First-principles data

* gallium aluminum selenide (Ga₅Al₃Se₈) in P3m1: PBE+D3(BJ) calculated bandgap 1.02 eV
* V₂CN in P-3m1, spins ferromagnetic: DFT (PBEsol) lattice constant a 2.775 Å, length of lattice vector c 10.49 Å, crystallographic density Dx 6.073 g/cm3, average nearest-neighbour interatomic distance 2.067 Å
* ZnSnAsSb in R3m, +2% uniaxial strain along [1-100], other dimensions held: DFT (PBE) (remark: doubtful) density of states within about 0.2 eV of the Fermi energy 0.045 states/eV per atom
* Ge₅S₄Se₆ in P-3m1, +1.2% biaxial strain in the (0001) plane: rev-vdW-DF2 lattice constant a 3.586 Å, length of lattice vector c 29.54 Å, crystallographic density Dx 4.872 g/cm3, average nearest-neighbour interatomic distance 2.533 Å, shortest S nearest-neighbour distance 2.480 Å, maximum first-shell bond length around sulfur 2.489 Å
* BiCrS₂Br₂ in Pmm2, +3.6% uniaxial strain along [010]: vdW-DF2 density of states within about 0.2 eV of the Fermi energy 0.251 states/eV per atom, spin polarization ratio near the Fermi energy 97.18 %, largest single-site spin moment (m_max) 3.224 μ_B
* monoclinic CsH₂PO₄ in P2₁/m, +0.75% biaxial strain in the (001) plane: DFT (PBE) maximum first-shell bond length around oxygen 1.569 Å, εzz (z normal to the (001) plane) -0.665 %
* tungsten molybdenum nitride (WMo₂N₃) in P-6m2, +1% biaxial strain in the (11-20) plane: r2SCAN meta-GGA cell volume per atom 10.2 Å³ per atom
* Si4C3Ge in Cm: r2SCAN meta-GGA density of states within about 0.2 eV of the Fermi energy 0.200 states/eV per atom
* Sr5Cr2C6 in R-3m: DFT (PBE) cell volume per atom 20.3 Å³ per atom
* B₂O₃-I: vdW-DF-C09 effective mass of electrons 1.57 m_0
* WMoS₃Se in P3m1, -1.5% uniaxial strain along [0001]: PBE+D3(BJ) cell volume per atom 17.7 Å³ per atom
* calcium magnesium iron hydride (CaMgFeH₆) in F-43m: HSEsol calculated bandgap 3.92 eV
* Ni5Zn2Al3 in P4/mmm, +2% biaxial strain in the (100) plane: DFT (PBE) cell volume per atom 12.3 Å³ per atom
* Li₄Ti₂PbSiO₁₀ in P-4m2: DFT (PBEsol) E_f -2.39 eV atom⁻¹
* vanadium cobalt silicide (VCoSi₂) in P4/mmm: r2SCAN meta-GGA density of states within about 0.2 eV of the Fermi energy 0.742 states/eV per atom, Fermi velocity averaged over the Fermi surface 2.391 10⁵ m/s
* barium lanthanum gold oxide (Ba₂LaAu₃O₇) in Pmmm, on the lattice of Ba2LaCu3O7: BLYP density of states within about 0.4 eV of the Fermi energy 0.101 states/eV per atom
* SnGe₃Se₄, free-standing 2D crystal, -0.8% biaxial strain in its plane: HSE06@PBE (remark: doubtful) electron affinity 3.18 eV
* Sc₂Ge₂Se₂S₃ in P3m1, +1% biaxial strain in the (0001) plane: r²SCAN+rVV10 strain-induced change in total energy 1.745 meV atom⁻¹, average in-plane stress (tensile positive) 1.275 GPa
* ScB₂N₃ in Amm2: rev-vdW-DF2 effective mass of electrons 1.03 m_0
* trigonal Te in P3₁21, -1.5% uniaxial strain along [1-100]: PBE+D3(BJ) (remark: without LO-TO splitting) highest-frequency Γ mode without LO–TO splitting 127 cm⁻¹ [lab value: unstrained Te (crystalline tellurium, P3121): highest zone-centre phonon = 142 cm⁻¹ (Raman scattering)]
* orthorhombic perovskite ScAlO₃, -1.5% biaxial strain in the (010) plane: PET-OMat-S (machine-learned potential) strain-induced change in total energy 5.508 meV atom⁻¹, average in-plane stress (tensile positive) -6.231 GPa
* potassium platinum nickel hydride (K₄PtNiH₄) in P4/mmm: DFT (PBEsol) cell volume per atom 19.4 Å³ per atom
* cadmium mercury zinc sulfide (CdHg₂ZnS₄) in Amm2, +4.5% biaxial strain in the (100) plane, other dimensions held: Stillinger-Weber (force field) strain-induced change in total energy 45.23 meV atom⁻¹, average in-plane stress (tensile positive) 6.360 GPa
* copper aluminum telluride (CuAlTe₂) in Amm2: WC (remark: doubtful: it includes the strain energy of another functional's geometry) E_f -0.09 eV atom⁻¹
* silver gold oxide (AgAu₃O₂) in R-3m: DFT (PBEsol) (remark: doubtful) length of lattice vector c 9.935 Å
* TaMoGeSi₃ in Amm2: DFT-LDA density of states within about 0.2 eV of the Fermi energy 0.271 states/eV per atom
* Ga2BAs3 in Imm2, -3% biaxial strain in the (010) plane: GW (G0W0 from PBE) calculated bandgap 0.76 eV
* η-Hf3N2 in R-3m: MACE-MPA-0 (machine-learned potential) cell volume per atom 13.9 Å³ per atom
* calcium tin oxide (CaSnO₂) in P4mm: rev-vdW-DF2 E_f -2.15 eV atom⁻¹
* Ge5As3 in P4/mmm, P4/mmm order with 58% unlike pairs: PET-OMAD-S (machine-learned potential) cell volume per atom 19.1 Å³ per atom
* hexagonal Pd₂Si, -2.4% uniaxial strain along [1-100]: PET-MAD-S 1.6 (machine-learned potential) strain-induced change in total energy 2.463 meV atom⁻¹, uniaxial stress (tension positive) -2.283 GPa
* Ga₅PAs₄ in R3m, +1% biaxial strain in the (0001) plane: DFT (PBEsol) εzz (z normal to the (0001) plane) -0.455 %